Compound; Symmetry; Method; Volume per atom [Å^3/atom]; lab value
BiPd; P6_3/mmc, no. 194; DFT-r2SCAN; 22.6; volume 22.04 Å³/atom (diffraction)
InN; F-43m; r2SCAN+rVV10; 15.5; InN (P63mc): volume 15.39 Å³/atom (diffraction)
chalcopyrite CdSnP2; I-42d; r2SCAN+rVV10; 25.2; -
SnTe; R3m, no. 160; r2SCAN+rVV10; 31.9; SnTe (Fm-3m): volume 31.55 Å³/atom (diffraction)
PbCs2Cl6; Fm-3m, no. 225; r2SCAN+rVV10; 30.9; volume 31.38 Å³/atom (diffraction)
Nb5Ta; Cmmm, no. 65; DFT-r2SCAN; 18.0; -
Ba4Ir2O9; P-3m1; DFT-r2SCAN; 15.9; -
SnIn2ZnP4; I-42m, no. 121; DFT-r2SCAN; 24.2; -
ZnCa2Si; P2_1/m, no. 11; DFT-r2SCAN; 24.7; -
Al7Fe5Dy; Imm2, no. 44; DFT-r2SCAN; 14.5; -
AlSI; P2_1/m, no. 11; DFT-r2SCAN; 32.7; -
V4Sr4O11; C2, no. 5; r2SCAN+U+rVV10; 12.7; -
Al2Ti; Cmmm, no. 65; DFT-r2SCAN; 15.7; volume 16.09 Å³/atom (diffraction)
Rh3Mn; Pm-3m, no. 221; revTPSS; 13.3; -
Ca2ZnGe3; P63/mmc; DFT-r2SCAN; 22.2; -
CoOF; P2_1, no. 4; r2SCAN+U; 10.3; -
Ru3Sr2O10; P-1, no. 2; DFT-r2SCAN; 13.3; -
Ba6Ca7H26; C2/m; DFT-r2SCAN; 16.0; -
CuNa2P; Cmcm, no. 63; r2SCAN+rVV10; 19.1; volume 20.05 Å³/atom (diffraction)
A15 PdV3; -; DFT-PBEsol; 13.4; volume 14.07 Å³/atom (diffraction)
Tl2HfS3; P21/m; DFT-r2SCAN; 25.9; -
NbBiBa2O6; R-3, no. 148; r2SCAN+rVV10; 15.6; -
InCaSb; P4/nmm, no. 129; vdW-DF-cx; 30.1; -
KBaP; P-62m; DFT-r2SCAN; 32.9; -